DFT results

CoSbO3 (P4mm) / rev-vdW-DF2 / lattice parameter a 3.645 angstrom / c-axis length 4.728 angstrom / ρ_calc 6.046 g/cm3 / average nearest-neighbor distance 1.933 angstrom
LiOH (P4/nmm), (001)-plane biaxial strain: +2% / PET-OMat-S+D3(BJ) (machine-learned potential) / volume per atom 8.5 Å³/atom; vs experiment: unstrained LiOH (P4/nmm): volume = 9.08 Å³/atom (diffraction)
TiOs (Pm-3m), in the unit cell of HfOs / PBEsol / average nearest-neighbor distance 2.789 angstrom / Ti-site bond length averaged over the 8 nearest neighbours 2.789 angstrom
Cs2CdHgCl6 (Fm-3m) / PBE+SOC / volume per atom 30.7 Å³/atom
Al4P2AsSb (Pmm2), -2% biaxial strain in the (010) plane / GFN1-xTB (tight binding) / volume per atom 21.7 Å³/atom
AlN (Fm-3m), +1.2% [001]/[110] shear strain / GW (G₀W₀@PBE) / calculated smallest valence-to-conduction band gap at the same k-point 7.067 eV; vs experiment: AlN (F-43m): smallest direct gap = 5.93 eV (film, spectroscopic ellipsometry)
Sc3LaC (Pm-3m) / rSCAN / volume per atom 21.3 Å³/atom
Fe2Co2PdNi3 (Pmm2), (001)-plane biaxial strain: +3% / PBEsol / longest center-to-vertex distance in the Pd coordination polyhedron 2.596 angstrom / lattice strain Δd/d_0 of the (001) planes -3.620 %